Calculations on cuprite-type Ag₂O with r²SCAN (remark: without LO-TO splitting) yield a highest zone-center phonon of 549 cm⁻¹. In experiments on it, the highest zone-centre phonon is 540 cm⁻¹ (powder, 300 K, far-infrared absorption).

Calculations on Li₂AuGe (F4̄3m) (at 3 GPa) with PET-OMat-S (machine-learned potential) yield a volume of 14.6 Å³ per atom. In experiments on Li2AuGe (F-43m) at ambient pressure, the volume is 14.68 Å³/atom (diffraction).

With GGA-PBEsol, we obtain for ordered SnS₁.₂₅Se₀.₇₅ (Cm) a shortest distance from S to its first shell of neighbours of 2.575 Å and a longest distance from S to its first shell of neighbours of 2.589 Å.

Calculations on YRh3C (Pm-3m) (+3% uniaxial strain along [111]) with GGA-PBEsol (remark: without LO-TO splitting) yield a highest zone-center phonon of 380 cm⁻¹.

Calculations on AgHgBiS₃ (Cc) with GGA-PBEsol yield a formation energy of -0.21 eV per atom.

Calculations on NaO (P-62m) (-2.4% biaxial strain in the (11-20) plane) with GGA-PBE yield a strain normal to the (11-20) plane of 1.343 %.

With GGA-PBEsol, we obtain for LiNbO₂ (P6₃/mmc) (+1% biaxial strain in the (11-20) plane) an electron effective mass of 1.46 electron masses.

Calculations on Ge2SSe (R-3m) (at 0.5 GPa) with PET-OMat-S (machine-learned potential) (remark: without LO-TO splitting) yield a highest zone-center phonon of 180 cm⁻¹.

Calculations on YSc₄AlN₆ (C2) with SevenNet-l3i5 (machine-learned potential) yield a bulk modulus of 198 GPa.

With PBE+D3(BJ), we obtain for MgCdZn₂O₄ (P3m1) (-1.5% biaxial strain in the (0001) plane) an electron effective mass of 0.17 electron masses.

With revPBE, we obtain for B2 TiRu (Pm3̄m) an elastic constant C44 of 87.67 GPa, a Poisson's ratio (Hill average) of 0.279, a longitudinal speed of sound in a polycrystal of 6.518 km/s, a transverse speed of sound in a polycrystal of 3.610 km/s and an elastic Debye temperature of 486.4 K.

With DFT-LDA, we obtain for Ga₃InP₃Sb (Pmm2) a density of 4.935 g/cm³, a mean distance to the nearest neighbour of 2.411 Å, a lattice constant a of 3.975 Å, a lattice constant b of 4.004 Å, a lattice constant c of 11.39 Å and a mean distance from the In site to its 4 nearest neighbours of 2.607 Å.

Calculations on CaLa₂S₄ (I4̄2d) with GGA-PBEsol (remark: without LO-TO splitting) yield a highest zone-center phonon of 287 cm⁻¹.

With GGA-PBE, we obtain for Ga₂NSb (P3m1) a density of 5.737 g/cm³, a mean distance to the nearest neighbour of 2.175 Å, a lattice constant a of 3.712 Å, a lattice constant c of 6.674 Å and a mean distance from the Sb site to its 4 nearest neighbours of 2.653 Å.

With PET-OMat-S (machine-learned potential), we obtain for MoWO₅ (Amm2) a volume of 14.1 Å³ per atom.

With EAM (force field), we obtain for L12 PdAu3 (Pm-3m) (+1.5% uniaxial strain along [001]) a volume of 16.4 Å³ per atom.

Calculations on NaCr₄AgO₈ (Pmmn) with r²SCAN yield a largest spin moment on one atom of 2.730 μB.

Calculations on Al2SiO5 (Pnnm) with GGA-PBEsol yield an electron effective mass of 0.44 electron masses.

Calculations on fluorite CdF₂ with GGA-PBEsol yield a static dielectric constant of 8.5. Measurements on CdF2 (Fm-3m) find a static permittivity of 8.33 (fluorite, 298 K).

With DFT-LDA, we obtain for ordered Zn₀.₂₅Cd₀.₇₅Te (P4̄3m) (-3.6% uniaxial strain along [110]) (remark: without LO-TO splitting) a highest zone-center phonon of 182 cm⁻¹.

With GGA-PBEsol, we obtain for Zn5SSe3Te (Imm2) (+1.5% biaxial strain in the (001) plane) a volume of 23.0 Å³ per atom.

Calculations on ScInAl₂N₄ (I4̄) (-3% biaxial strain in the (001) plane) with GGA-PBEsol yield a lattice constant a of 4.546 Å, a lattice constant c of 9.433 Å, a density of 4.595 g/cm³, a mean distance to the nearest neighbour of 1.945 Å, a shortest distance from In to its first shell of neighbours of 2.141 Å and a longest distance from In to its first shell of neighbours of 2.141 Å.

With GGA-PBEsol, we obtain for TiPt₂PdSi₄ (Pm) (remark: doubtful: it includes the strain energy of another functional's geometry) a formation energy of -0.62 eV per atom.

With GGA-PBE, we obtain for YInN₂ (P4/mmm) an elastic constant C44 of 104.5 GPa.

Calculations on ordered Ge₀.₇₅Si₀.₂₅ (R3m) (+1.2% biaxial strain in the (11-20) plane) with Tersoff (force field) yield an energy relative to the unstrained cell of 3.551 meV/atom and a mean in-plane stress, positive in tension of 2.109 GPa.

With rev-vdW-DF2, we obtain for GeBi₃SbTe₇ (P3m1) (-2.4% uniaxial strain along [11-20]) (remark: doubtful: the gap is so narrow that the bands may be inverted) a hole mass (harmonic mean over directions) of 0.072 m_e.

Calculations on La₂Zn₁₇ (R3̄m) with r²SCAN yield a formation energy of -0.29 eV per atom. Experimentally, it has a formation enthalpy of -473 kJ/mol (give or take 0.036, at 298 K, by solution calorimetry in tin).

Calculations on Cs₂SnI₆ double perovskite (-2% uniaxial strain along [001]) with r²SCAN yield an energy relative to the unstrained cell of 0.533 meV/atom and a uniaxial stress, positive in tension of -0.173 GPa.

Calculations on rock-salt GaN (Fm-3m) with MS2 yield a volume of 9.3 Å³ per atom. When GaN (P63mc) is measured, the volume is 11.52 Å³/atom (diffraction).

With optB88-vdW, we obtain for ordered Ga₀.₅Al₀.₅P (P3m1) (+1.5% uniaxial strain along [11-20], other dimensions held) a hole mass (harmonic mean over directions) of 0.301 m_e.

With GGA-PBEsol, we obtain for LiAg₂In (Fm3̄m) (on the lattice of LiAg2Ge) a mean distance to the nearest neighbour of 2.728 Å and a mean distance from the In site to its 8 nearest neighbours of 2.728 Å.

With GFN1-xTB (tight binding), we obtain for Ag₄FCl₃ (P4/mmm) (+0.5% biaxial strain in the (110) plane) a hole mass (harmonic mean over directions) of 0.984 m_e, an energy relative to the unstrained cell of 0.343 meV/atom and a mean in-plane stress, positive in tension of 0.535 GPa.